MoTaSi2 (Pmm2) (at 2.5 GPa) was studied in PBE, where its volume per atom equals 15 Å^3/atom.
La2Cl3I3 (Amm2) (+1.5% uniaxial strain along [100]) was studied in PBE+D3(BJ), where its length of lattice vector a equals 9.592 Å, its b equals 4.287 Å, its unit-cell parameter c equals 12.33 Å, its calculated density equals 5.011 g/cm3, its mean NN distance equals 3.020 Å and its minimum first-shell distance around I equals 3.256 Å.
trigonal CdCuAl2 (P-3m1, #164) was studied in PET-MAD-S 1.6 (machine-learned potential) (remark: without LO-TO splitting), where its top zone-centre optical mode equals 290 1/cm.
Within PET-OMAD-S+D3(BJ) (machine-learned potential), alpha-PbO2 (Pbcn) is found to have a lowest optical phonon frequency at Γ (imaginary shown as negative) of 71.77 1/cm.
orthorhombic Ga3Al3P5As (Pmm2, #25) was studied in PBE (remark: doubtful), where its electron effective mass equals 0.19 m_e.
Within optB88-vdW, HfW2Ge3Si3 (I4mm) is found to have an electronic density of states near the Fermi level (within about 0.2 eV) of 0.264 states/eV per atom.
Within PBEsol, hexagonal HfMn6Sn6 (P6/mmm, #191) (spins alternating (0001) planes) is found to have an electronic density of states near the Fermi level (within about 0.4 eV) of 0.689 states/eV per atom, a maximum spin magnetic moment on a single atom of 2.276 μB and a total energy relative to the ferromagnetically initialized calculation of 40.31 meV per Mn atom. As measured, HfMn6Sn6 (P6/mmm) has an ordered moment of 2.18 μB (powder, for Mn, 2 K, neutron diffraction).
tetragonal Ag3Ni3Sn2 (P-4m2, #115) was studied in LDA, where its formation energy per atom equals 0.0 eV per atom.
Within Stillinger-Weber (force field), trigonal Hg2ZnS2Se (P3m1, #156) (remark: without LO-TO splitting) is found to have a top zone-centre optical mode of 420 1/cm.
orthorhombic CoAl2 (Cmmm, #65) (at 5 GPa) was studied in r²SCAN, where its electronic density of states near the Fermi level (within about 0.2 eV) equals 0.376 states/eV per atom.
Within PBE, trigonal V6BC3 (P-3m1, #164) is found to have a volume per atom of 10 Å^3/atom.
Within PBE+D3(BJ), orthorhombic AgCuAu2Sn2 (Immm, #71) (+1.5% uniaxial strain along [001]) is found to have a volume per atom of 19 Å^3/atom.
MgMn2Se3 (Cmcm) was studied in PBE, where its electron effective mass equals 0.76 m_e.
Within PBEsol, rhombohedral In2AlGaO6 (R3, #146) (+1% biaxial strain in the (0001) plane) is found to have a calculated Eg (direct) of 2.043 eV.
Within r²SCAN, ZrAl (P4/mmm) (remark: without LO-TO splitting) is found to have a top zone-centre optical mode of 285 1/cm.
Ru2Cl3Br3 (Amm2) (+2% uniaxial strain along [100]) was studied in rev-vdW-DF2, where its length of lattice vector a equals 5.834 Å, its b equals 10.75 Å, its unit-cell parameter c equals 6.220 Å, its calculated density equals 4.668 g/cm3, its mean NN distance equals 2.421 Å and its minimum first-shell distance around Ru equals 2.378 Å.
tetragonal HfZr3O8 (P-4m2, #115) (+2.4% uniaxial strain along [001]) was studied in HSE06@PBE, where its calculated Eg (direct) equals 6.213 eV.
Within PBEsol, monoclinic PbCdS2O6 (Pm, #6) (+1.5% biaxial strain in the (001) plane, other dimensions held) is found to have a reciprocal of the direction-averaged inverse hole effective mass of 1.528 m_e, a strain energy of 1.509 meV atom⁻¹ and a mean biaxial stress (tension positive) of 1.521 GPa.
Within PET-OMat-S (machine-learned potential), α-lithium aluminium oxide (-0.5% uniaxial strain along [0001]) is found to have a volume per atom of 8 Å^3/atom. When unstrained LiAlO2 (P41212) is measured, the volume is 10.52 Å³/atom (diffraction).
Within MACE-MPA-0 (machine-learned potential), tetragonal Cu4SnSiO8 (I-4, #82) is found to have a volume per atom of 12 Å^3/atom.
rhombohedral Sc3In2N5 (R-3m, #166) (at 8 GPa) was studied in PBEsol, where its electron effective mass equals 0.60 m_e.
Within revTPSS, nickel (Ni) is found to have a volume per atom of 10 Å^3/atom. Measurements on it find a volume of 10.94 Å³/atom (293 K, diffraction).
Within PBE, Ga5AlAs6 (Cm) is found to have a reciprocal of the direction-averaged inverse hole effective mass of 0.075 m_e.
Within PBEsol, B2 MgAg (+0.75% biaxial strain in the (111) plane) is found to have a lowest optical phonon frequency at Γ (imaginary shown as negative) of 201.6 1/cm.